| Crystal | Space group | System | Theory | Remark | Highest zone-center phonon frequency [cm-1] | experimental value |
|---|---|---|---|---|---|---|
| SrRu2O6 | P-31m | -4.5% biaxial strain in the (0001) plane | PBEsol | without LO-TO splitting | 633 | unstrained SrRu2O6 (layered hexagonal, Ru honeycomb, P-31m): highest zone-centre phonon 632.5 cm⁻¹ (powder, 300 K, polarized Raman) |
| Cs2Ag2TiTe4 | C222 | - | PBEsol | without LO-TO splitting | 275 | - |
| ordered AgTe<sub>0.5</sub>S<sub>0.5</sub> | Cmc2<sub>1</sub> | - | PET-OMAD-S (machine-learned potential) | without LO-TO splitting | 269 | - |
| CuAgB2S4 | I-4 | +1.2% biaxial strain in the (100) plane | PET-OMat-S+D3(BJ) (machine-learned potential) | without LO-TO splitting | 654 | - |
| Al<sub>3</sub>BAs<sub>4</sub> | Pmm2 | - | PBEsol | without LO-TO splitting | 582 | - |
| Be<sub>2</sub>PN<sub>3</sub> | Cmc2<sub>1</sub> | - | r²SCAN | without LO-TO splitting | 1024 | - |
| Ni<sub>3</sub>In<sub>2</sub>Ge | P6/mmm | biaxially strained by -0.8% in the (11-20) plane | HSE06 | without LO-TO splitting | 310 | - |
| Mg2RuGa3 | R-3m | -1% biaxial strain in the (0001) plane | PBEsol | without LO-TO splitting | 324 | - |
| TiCoBi | F-43m | - | vdW-DF3-opt2 | without LO-TO splitting | 237 | - |
| ordered Ga<sub>0.75</sub>Al<sub>0.25</sub>P<sub>0.25</sub>As<sub>0.75</sub> | P3m1 | (0001) plane strained biaxially by +2%, remaining dimensions unchanged | r²SCAN | without LO-TO splitting | 371 | - |
| Rh<sub>3</sub>CuAl<sub>4</sub> | P4/mmm | - | MACE-MPA-0 (machine-learned potential) | without LO-TO splitting | 349 | - |
| Ca6SeS5 | P-62m | - | LDA | without LO-TO splitting | 319 | - |
| Ca<sub>2</sub>LaTaO<sub>6</sub> | C2/m | - | PBEsol | without LO-TO splitting | 762 | - |
| In<sub>4</sub>Al<sub>2</sub>As<sub>3</sub>Sb<sub>3</sub> | P3m1 | - | PBEsol | without LO-TO splitting | 350 | - |
| Ca<sub>2</sub>MgGa<sub>3</sub> | R-3m | - | PET-MAD-S 1.6 (machine-learned potential) | without LO-TO splitting | 292 | - |
| Co<sub>3</sub>Ge | Pm-3m | - | HSE06 | without LO-TO splitting | 277 | - |